Simulation summary

hexagonal Ga2S3, Sb substituting for S (site 1 of 3), 1 in 18
functional: WC
remark: doubtful
M_tot per cell: 0.197 μB
maximum atom-resolved spin moment: 0.073 μB

Au4InSnSb2 in I4/mmm, #139, (100) slab, 14.1 Å film
functional: r2SCAN
E_vac − EF: 4.5 eV

TaNbCo2Cu2 in Cm, #8, neutral Co antisite on the Nb site (next to 3 Co, 9 Cu, 1 Nb and 3 Ta), 36-atom cell, from the pure elements
functional: r2SCAN
formation enthalpy: 0.1 eV

BaVS3 in Cmc21, (010) surface, 11.4 Å film
functional: r2SCAN
remark: doubtful: this method may have relaxed the cell to another structure than the given one
surface energy per unit area: 0.3 J/m2

Rb2NiBr5 in I4mm
functional: PBEsol+DMFT
largest persistent d-electron local moment in the paramagnet: 1.088 μB
largest instantaneous d-shell magnetic moment: 1.432 μB

Eu2Rh2Al8SiGe3 in I4mm, #107
functional: PBEsol
formation energy from the elements: -0.6 eV atom⁻¹

Pd12AuSn3 in P4/mmm, #123, neutral vacant Pd site (site 3 of 5), 32-atom cell
functional: PBEsol
DOS near EF (about ±0.4 eV): 0.702 states/eV per atom

Fe5Ga in C2/m, #12, (100) slab, 10.3 Å film
functional: PBEsol
net spin moment: 1.9 μ_B/atom

MgCd7Si4 in P-43m, #215
functional: HSEsol
theoretical band gap: 0.0 eV

RhIn2 in Fm-3m, #225
functional: r2SCAN
DOS near EF (about ±0.2 eV): 0.492 states/eV per atom
Fermi velocity averaged over the Fermi surface: 8.927 10⁵ m/s

Ga3AlBAs5 in Imm2, #44, (100) slab, 5.8 Å film
functional: HSE06
remark: doubtful: the k-mesh, or the interpolation on it, may be too coarse
theoretical band gap: 0.0 eV

ScHf3Ir12 in P4/mmm, #123, neutral vacant Ir site (site 4 of 5), 32-atom cell
functional: r²SCAN+D3(BJ)-ATM
DOS near EF (about ±0.4 eV): 0.781 states/eV per atom

InAlPAs in P-4m2, #115, neutral Al antisite on the P site, 32-atom cell
functional: HSE06
theoretical max. energy gap near EF: 0.743 eV
theoretical occupied-unoccupied gap: 0.000 eV

SrNb6Sn6 in P6/mmm, neutral Nb-on-Sn antisite (site 3 of 3), 26-atom cell, from the pure elements
functional: PBEsol
formation enthalpy: 2.2 eV

Al5As3Se3 in Pm, neutral As vacancy (site 2 of 2), 33-atom cell
functional: rMS-RPBEl
M_tot per cell: 1 μB
maximum atom-resolved spin moment: 0.085 μB

TiVO4 in Pmma, #51, (110) slab, 7.9 Å film
functional: HSE06
maximum atom-resolved spin moment: 1.400 μB

Mg2Sc2Pd3Pt9 in I4/mmm
functional: HSE06
DOS near EF (about ±0.4 eV): 0.642 states/eV per atom
ΔH_mix relative to MgScPd6 (P4/mmm) and MgScPt6 (P4/mmm): 7.606 meV per atom

Ti2ZnN in P6_3/mmc, #194, Nb substituting for Ti, 1 in 16
functional: HSE06
energy of substitution: 0.9 eV

RuNi3InSi7 in P1, #1, close pair
functional: r2SCAN
remark: doubtful: it includes the strain energy of another functional's geometry
energy of the pair relative to the two isolated defects: -0.242 eV

Pd7Cu2 in P-31m, #162, neutral vacant Cu site, 27-atom cell
functional: PBEsol
DOS near EF (about ±0.4 eV): 1.348 states/eV per atom

Hf2TiNi4Ge4 in Immm, #71, neutral vacant Hf site, 33-atom cell
functional: optB88-vdW
DOS near EF (about ±0.4 eV): 0.560 states/eV per atom

AlN in P4_2/mnm, #136, Ga substituting for Al, 1 in 32
functional: HSE06
theoretical max. energy gap near EF: 5.143 eV
theoretical occupied-unoccupied gap: 5.143 eV
measured: undoped AlN (adamantine, P63mc): band gap = 6.2 eV (300 K)

LiSr3NbO6 in R-3c, #167, Pt substituting for Li, 1 in 4
functional: PBEsol
M_tot per cell: 1 μB
maximum atom-resolved spin moment: 0.451 μB

pyrite-type PdN2, Pt substituting for Pd, 1 in 16
functional: vdW-DF2
remark: doubtful
energy of substitution: 1.0 eV

D03 Fe3Si
functional: OFR2
DOS near EF (about ±0.4 eV): 0.827 states/eV per atom
spin polarization around the Fermi energy: -4.63 %
maximum atom-resolved spin moment: 2.543 μB
measured: ordered moment = 1.35 μB (DO3 ordered, for Fe, polarized neutron diffraction)

Fe2Pt3Ni4 in C2/m, #12
functional: PET-OMat-S (machine-learned potential)
Hill-averaged shear modulus GH: 80.78 GPa
Hill-averaged Young's modulus: 199.1 GPa
ω_max(Γ) of the simulation cell: 239.8 1/cm
VRH Poisson's ratio: 0.232
longitudinal wave speed cL in a polycrystal: 4.150 km/s
transverse elastic wave velocity in the polycrystal: 2.451 km/s

ZrIBr2 in Amm2, #38, Cl substituting for I, 1 in 8
functional: r²SCAN+D3(BJ)-ATM
energy of substitution: -0.9 eV

CdInSbS in R3m, #160, (11-20) slab, 6.6 Å film
functional: HSE06
theoretical direct band gap: 1.805 eV

AlGa2N3 in Cmc21, (100) surface, 4.7 Å film
functional: r2SCAN
surface energy per unit area: 2.1 J/m2

α-TeO2, P substituting for O, 6.25% P
functional: r2SCAN
a-axis lattice constant: 4.955 Å
cell length c: 7.858 Å
avg. dopant–NN distance (2 neighbors): 2.511 Å
volumetric strain based on volume per atom: 6.504 %

LaCuZnGa2 in I-4m2, (100) surface, 4.3 Å film
functional: r2SCAN
surface energy per unit area: 1.3 J/m2

InGa2TeSe2 in P3m1
functional: DSH
theoretical max. energy gap near EF: 1.149 eV
theoretical occupied-unoccupied gap: 1.149 eV